Computed values

TlTaF8 (space group Amm2, no. 38) / PET-MAD-S 1.6 (machine-learned potential) (remark: without LO-TO splitting) / highest-frequency Γ mode without LO–TO splitting: 709 cm^-1
Y2GaAl4Si (space group Amm2, no. 38), -0.75% equibiaxial strain in (001) / HSE06 / average volume per atom: 19 Å³/atom
Zn4HgSeTe4 (space group P1, no. 1) / Stillinger-Weber (force field) / average volume per atom: 28 Å³/atom
LaMnWO6 (space group Cc, no. 9) / PBE+U / a-axis lattice constant: 5.202 Å / lattice parameter b: 9.256 Å / c lattice constant: 10.38 Å / conventional unit cell angle β: 91.10 °
NiAgAs (space group F-43m) / PBEsol / D(E) averaged from about 0.2 eV below to about 0.2 eV above EF: 0.619 states/eV per atom / Fermi velocity averaged over the Fermi surface: 5.925 10⁵ m/s / Voigt–Reuss–Hill shear modulus: 9.48 GPa / Young's modulus (Voigt–Reuss–Hill average): 27.74 GPa / elastic tensor component C11: 152.2 GPa / elastic tensor component C12: 111.2 GPa
Na2MoF6 (space group P-31m, no. 162) / PET-OMat-S (machine-learned potential) / average volume per atom: 14 Å³/atom
TiGe2 (space group I4/mmm) / r2SCAN+SOC / average volume per atom: 16 Å³/atom [measured: TiGe2 (Fddd): volume = 15.97 Å³/atom (diffraction)]
Li2UO4 (space group Cmmm) / r2SCAN / mass density: 5.863 g cm⁻³ / mean nearest-neighbour distance: 2.027 Å / lattice parameter b: 8.385 Å / c lattice constant: 3.489 Å / mean bond length between the Li site and its 6 nearest neighbours: 2.254 Å
Cd2Be2SSe3 (space group P3m1, no. 156) / TASK / average electron effective mass: 0.26 m_0
SrMnTeO6 (space group P312, no. 149) / PBEsol+SOC / maximum local spin moment: 2.675 μB / largest single-atom μ_orb (magnitude): 0.022 μB
Ir4Ni3Ga (space group I4/mmm) / LDA / D(E) averaged from about 0.2 eV below to about 0.2 eV above EF: 1.200 states/eV per atom
Pb2ZnGe2O7 (space group P-42_1m, no. 113), lattice fixed to that of Ca2ZnGe2O7 / r2SCAN / hole effective mass (harmonic mean over directions): 2.807 m_0
TiRu6Si5 (space group Cmmm, no. 65) / MACE-MPA-0 (machine-learned potential) / lowest ω_opt(Γ) (< 0 if imaginary): 108.3 cm^-1
carbon dioxide (space group Pa-3, no. 205), pressurized to 1.5 GPa / PET-OMat-S+D3(BJ) (machine-learned potential) / average volume per atom: 13 Å³/atom [measured: CO2 (Pa-3) at ambient pressure: volume = 14.82 Å³/atom (150 K, diffraction)]
tantalum digermanide (space group Fddd, no. 70) / PBEsol / average volume per atom: 18 Å³/atom [measured: TaGe2 (P6222): volume = 15.79 Å³/atom (diffraction)]
CoPt2Pd2 (space group I4/mmm, no. 139), pressurized to 5 GPa / PBEsol / D(E) averaged from about 0.2 eV below to about 0.2 eV above EF: 1.284 states/eV per atom / spin polarization near EF: -15.38 % / maximum local spin moment: 1.929 μB / magnetocrystalline anisotropy energy (positive for an easy axis): 0.727 meV atom⁻¹ / E_MCA/V (easy axis positive): 8.493 MJ/m³ / orbital moment m_orb of the most strongly magnetic element: 0.056 μB
Pb3Cl4Br2 (space group P-3m1, no. 164) / MS2 (remark: doubtful: it includes the strain energy of another functional's geometry) / E_f: -1.1 eV per atom
AgCu4S4 (space group P-3m1, no. 164) / PET-OMat-S (machine-learned potential) (remark: without LO-TO splitting) / highest-frequency Γ mode without LO–TO splitting: 428 cm^-1
C6H8Cl2N2Ni (space group P2/c, no. 13) / r2SCAN+rVV10 / lowest ω_opt(Γ) (< 0 if imaginary): 33.67 cm^-1
C8H20Cu2I2N4S4 (space group P-1, no. 2), -0.75% equibiaxial strain in (010) / r2SCAN+D3(BJ) / theoretical energy band gap: 2.2 eV
Cd3HgTe4 (space group Fmm2, no. 42) / HSE06 / a-axis lattice constant: 9.279 Å / lattice parameter b: 9.278 Å / c lattice constant: 13.14 Å / mass density: 6.155 g cm⁻³ / mean nearest-neighbour distance: 2.842 Å / shortest Cd–X distance (X in the first shell): 2.841 Å
In6Al2O (space group Fm-3m, no. 225) / MACE-MPA-0 (machine-learned potential) / elastic tensor component C11: 31.93 GPa / elastic tensor component C12: 31.76 GPa / elastic tensor component C44: 0.30 GPa
niobium dioxide (space group Pbca, no. 61) / PBEsol / average volume per atom: 11 Å³/atom [measured: NbO2 (I41/a): volume = 11.72 Å³/atom (diffraction)]
Rn (space group P6_3/mmc, no. 194) / r2SCAN+rVV10 / theoretical lowest direct bandgap: 5.353 eV